DFT results

With LAK, we obtain for CaLaIr$_{4}$As$_{4}$ in P4/mmm, No. 123 (+4.5% biaxial strain in the (001) plane) a computed band gap of 0.00 eV.
Calculations on Fe4Pt4Ni in I4/mmm (at 4 GPa) with DFT-HSE06 yield a magnetic moment of 1.73 μB per atom.
Calculations on MnGeBr$_{4}$ in C2/m, No. 12 (on the lattice of MnGeCl4) with PBEsol+DMFT yield a largest lasting moment of a d shell in the paramagnet of 4.842 μB and a largest instantaneous moment of a d shell of 4.857 μB.
Calculations on α-Bi$_{2}$SeO$_{5}$ in Aem2, No. 39 (+1.8% shear strain between [001] and [100]) with r²SCAN+D3(BJ) yield a mean distance to the nearest neighbour of 1.928 Å, a shortest distance from O to its first shell of neighbours of 1.695 Å and a longest distance from O to its first shell of neighbours of 2.447 Å.
Calculations on Lu2MoWN6 in R3 with DFT-HSE06 yield an onset of strong absorption (10 per μm) of 2.544 eV, a reflectance at 589 nm of 33.56 %, a refractive index at 589 nm of 3.754, an extinction coefficient at 589 nm of 0.000, a refractive index at 193 nm of 2.343 and an extinction coefficient at 193 nm of 1.416.
With PBEsol+D3(BJ), we obtain for CuAgAl2S2Te2 in P1 (P1 order with 58% unlike pairs) a computed band gap of 0.79 eV.
Calculations on RbKSrCr$_{2}$O$_{8}$ in R3m, No. 160 (+4.5% biaxial strain in the (0001) plane, other dimensions held) with DFT-r2SCAN (remark: doubtful) yield a hole mass (harmonic mean over directions) of 3.568 m_e.
With BEEF-vdW, we obtain for HfFeAl$_{5}$ in P4/mmm, No. 123 a volume of 16.1 Å³ per atom.
With DFT-r2SCAN, we obtain for Y$_{5}$OSe$_{4}$ in I4/m, No. 87 a density of 5.870 g/cm³, a mean distance to the nearest neighbour of 2.631 Å, a lattice constant a of 8.821 Å, a lattice constant c of 5.646 Å and a mean distance from the O site to its 4 nearest neighbours of 2.442 Å.
Calculations on AgLiWO$_{4}$ in I$\bar{4}$, No. 82 with DFT-PBEsol yield a formation energy of -1.72 eV per atom.
With DFT-HSE06, we obtain for Au7Pt in I4/mmm (remark: without LO-TO splitting) a highest zone-center phonon of 150 cm⁻¹.
Calculations on HfMnC in P$\bar{6}$2m, No. 189 with LDA (VWN) yield a density of states within about 0.2 eV of the Fermi level of 0.513 states/eV per atom.
Calculations on CsKNa$_{2}$Hg$_{4}$P$_{4}$ in I4mm, No. 107 with M06-SX yield a computed band gap of 0.39 eV.
With MS0, we obtain for CaK$_{2}$Se$_{2}$ in P$\bar{3}$m1, No. 164 a volume of 32.0 Å³ per atom.
With vdW-DF, we obtain for Sr$_{5}$Ga$_{5}$Pb in P$\bar{6}$m2, No. 187 a density of states within about 0.4 eV of the Fermi level of 0.374 states/eV per atom.
With DFT-r2SCAN, we obtain for stannite Cu2ZnGeSe4 in I-42m (at 0.5 GPa) a volume of 21.6 Å³ per atom. Experiment gives Cu2ZnGeSe4 (I-42m) at ambient pressure a volume of 21.73 Å³/atom (diffraction).
Calculations on La3Ni2O6 in I4/mmm (at 4 GPa) with MACE-MPA-0 (machine-learned potential) yield a volume of 14.0 Å³ per atom. As measured, La3Ni2O6 (I4/mmm) at ambient pressure has a volume of 13.83 Å³/atom (298 K, diffraction).
With r²SCAN+D3(BJ), we obtain for HfWS$_{3}$Se in R3m, No. 160 (on the lattice of TiWS3Se) a density of states within about 0.2 eV of the Fermi level of 0.211 states/eV per atom.
With PET-MAD-S 1.6 (machine-learned potential), we obtain for Ti$_{6}$N$_{6}$TeS$_{2}$ in P$\bar{3}$1m, No. 162 (remark: without LO-TO splitting) a highest zone-center phonon of 625 cm⁻¹.
Calculations on C7H4Cl2O in P21 (+3% biaxial strain in the (001) plane, other dimensions held) with rVV10 yield an energy relative to the unstrained cell of 1.989 meV/atom and a mean in-plane stress, positive in tension of 0.774 GPa.
Calculations on SrCaTi$_{4}$O$_{10}$ in P1, No. 1 with DFT-HSE06 yield a computed smallest direct gap of 4.760 eV.
Calculations on Ag$_{3}$AsS$_{4}$ in Pmn2$_{1}$, No. 31 (at 2 GPa) with PET-OMat-S+D3(BJ) (machine-learned potential) yield a volume of 20.8 Å³ per atom. In experiments on Ag3AsS4 (Pmn21) at ambient pressure, the volume is 22.33 Å³/atom (diffraction).
Calculations on B$_{2}$SbAs in Cm, No. 8 (+2% uniaxial strain along [100]) with GW (G₀W₀@r²SCAN) yield a computed smallest direct gap of 1.223 eV.
Calculations on Pd$_{2}$Si in P$\bar{6}$2m, No. 189 (+2% biaxial strain in the (10-10) plane, other dimensions held) with DFT-HSE06 yield a computed band gap of 0.00 eV. When unstrained Pd2Si (P-62m) is measured, the band gap is 0 eV (a metal, no gap).